When ordered Hf0.5Ti1.5P (#107) is calculated with GGA-PBEsol, the volume per atom is 15.0 Å3/atom.

We ran optB88-vdW on Ga2Pt2ScLa (#164) and found that its volume per atom is 20.1 Å3/atom.

We ran r2SCAN+D4 on gallium oxychloride (#59) and found that its volume per atom is 16.0 Å3/atom.

Measurements on Ag2GeS3 (Cmc21) find a volume of 22.06 Å³/atom (diffraction). We ran r²SCAN on Ag2GeS3 (Cc) and found that its volume per atom is 22.2 Å3/atom.

When SnHgSr (#186) (+2% [0001] uniaxial strain) is calculated with r²SCAN, the volume per atom is 29.6 Å3/atom.

We ran r²SCAN on Ni5Re (#65) and found that its volume per atom is 11.1 Å3/atom.

When La3Te2S (#12) is calculated with r²SCAN, the volume per atom is 31.1 Å3/atom.

When Hg2Mg4Se4TeS (#8) is calculated with GGA-PBEsol, the volume per atom is 27.4 Å3/atom.

In experiments on MgTe (P63mc), the volume is 32.42 Å³/atom (diffraction). When magnesium telluride (#160) is calculated with DFT-LDA, the volume per atom is 32.3 Å3/atom.

When Cs3FrBr4 (#65) ((010)-plane biaxial strain: -0.75%) is calculated with r2SCAN+D3(BJ)-ATM, the volume per atom is 48.1 Å3/atom.

We ran PET-OMAD-S (machine-learned potential) on ordered K0.25Na0.25Li0.5BeSb0.75P0.25 (#8) and found that its volume per atom is 19.1 Å3/atom.

When MgSrSi (#216) is calculated with PET-OMat-S (machine-learned potential), the volume per atom is 28.8 Å3/atom.